* Al3 Co2 W1 [P4/mmm]: PBEsol density of states within about 0.2 eV of the Fermi level 0.550 states/eV per atom, shear modulus (Hill average) 92.22 GPa, Young's modulus (Hill average) 239.3 GPa, elastic constant C11 381.8 GPa, elastic constant C12 73.37 GPa, elastic constant C13 165.5 GPa
* Hf1 In6 Sc4 Ti1 [I4/mmm], biaxial ε∥ = +0.75%, (001) plane: PBEsol lowest optical phonon at the zone centre (negative if imaginary) 68.35 cm⁻¹
* In2Al3As3P2 [R3m]: r2SCAN lowest optical phonon at the zone centre (negative if imaginary) 43.38 cm⁻¹, mean electronic relative permittivity 8.793, long-wavelength refractive index (mean over directions) 2.965
* Mn1 Ru3 Sc2 Si4 [C222]: MACE-MPA-0 (machine-learned potential) highest zone-centre vibration of the computed cell 430.2 cm⁻¹, energy of mixing from ScMn2Si2 and ScRu2Si2 in the I4/mmm structure 15.60 meV/atom
* Ca2La4Sn2ON [I4/mmm]: WC density of states within about 0.2 eV of the Fermi level 0.630 states/eV per atom
* KGaH4 [F-43m]: PBEsol volume 15.3 Å³ per atom [observed: KGaH4 (Pnma): volume 15.26 Å³/atom (diffraction)]
* Hf1 Ta2 W3 [P-3m1], with the lattice vectors of TiTa2W3: HSE06 calculated band gap 0.00 eV
* ordered Sc0.625Al0.375N [Pmmm]: PET-OMAD-S (machine-learned potential) (remark: without LO-TO splitting) top optical phonon 743 cm⁻¹
* Bi4 Mg3 Zn1 Zr4 [I4mm]: LDA calculated band gap 0.00 eV
* Ag3Sb [Pmmn]: r2SCAN (remark: without LO-TO splitting) top optical phonon 134 cm⁻¹
* Ga1 Sc1 Se3 Te1 Zn1 [P1]: LDA volume 26.0 Å³ per atom
* Ag2BrICl2 [P1]: HSE06+D3(BJ) calculated band gap 0.00 eV
* Pb4 S2 Se1 Te1 [Pmmm]: optB88-vdW (remark: doubtful: the gap is so narrow that the bands may be inverted) mean electron mass 0.16 electron masses
* Ga1 H4 Rb1 [F-43m]: r2SCAN static permittivity 5.4
* Au2 Mg1 Sc1 [P6_3/mmc]: r2SCAN density of states within about 0.2 eV of the Fermi level 0.625 states/eV per atom
* H6 Ir1 Na1 Pb1 [P3m1]: HSE06 calculated smallest direct gap 3.292 eV
* CdI2-type SiS2, at 1.5 gigapascals: r2SCAN+D3(BJ) lowest optical phonon at the zone centre (negative if imaginary) 247.8 cm⁻¹, mean lattice thermal conductivity at 300 K 29.03 W/(m K), lattice thermal conductivity across the c axis at 300 K 40.77 W/(m K), lattice thermal conductivity along the c axis at 300 K 5.556 W/(m K), mean lattice thermal conductivity at 300 K with a single isotope of each element 29.54 W/(m K)
* NbRhAl2 [P4/mmm]: rev-vdW-DF2 volume 15.1 Å³ per atom
* Hf1 N3 Na1 Zr1 [C2/m]: PBEsol shear modulus (Hill average) 89.26 GPa, Young's modulus (Hill average) 221.0 GPa, highest zone-centre vibration of the computed cell 664.3 cm⁻¹, energy of mixing from NaHf2N3 and NaZr2N3 in the P-3m1 structure 0.912 meV/atom, Poisson's ratio (Hill average) 0.238, longitudinal speed of sound in a polycrystal 5.937 km/s
* Ge1 K4 P4 Si1 [I222], under uniaxial strain of -2% in the [001] direction: PET-MAD-S 1.6+D3(BJ) (machine-learned potential) energy relative to the unstrained cell 1.627 meV/atom, uniaxial stress, positive in tension -1.000 GPa
* Hf2ZrTiN2 [Amm2]: r2SCAN+D3(BJ) calculated band gap 0.00 eV
* AlB2-type ScZn2, -3% biaxial strain parallel to (0001), zero out-of-plane strain: r2SCAN calculated band gap 0.00 eV
* Cd2 Hg1 S4 Zn1 [Pmm2]: PET-OMat-S (machine-learned potential) bulk modulus 55 GPa
* Al1 Au1 La1 Si2 [I4mm]: r2SCAN volume 19.9 Å³ per atom
* V1 W1 Zr1 [Imma]: r2SCAN volume 17.5 Å³ per atom
* Ge6S5Se [C2/m]: r2SCAN50 calculated band gap 1.68 eV
* SnS2 [Pna21]: DD-RSH-CAM calculated band gap 3.50 eV [observed: SnS2 (CdI2 type, P-3m1): band gap 2.22 eV (single crystal, 300 K, indirect, allowed transitions, optical absorption)]
* Bi1 In2 N6 Sc3 [P3m1]: HSEsol calculated band gap 1.25 eV
* As1 Nb1 Os1 [F-43m]: PBEsol energy of formation -0.27 eV per atom
* Au1 Cd1 Ni1 Sr1 [R3m], biaxial ε∥ = +4.5%, (11-20) plane: r2SCAN lowest optical phonon at the zone centre (negative if imaginary) 62.10 cm⁻¹
* Ni1 Sc2 Zn3 [R-3m]: LDA density of states within about 0.2 eV of the Fermi level 0.713 states/eV per atom
* Au1 Ca2 Pd3 [R-3m]: r2SCAN (remark: without LO-TO splitting) top optical phonon 235 cm⁻¹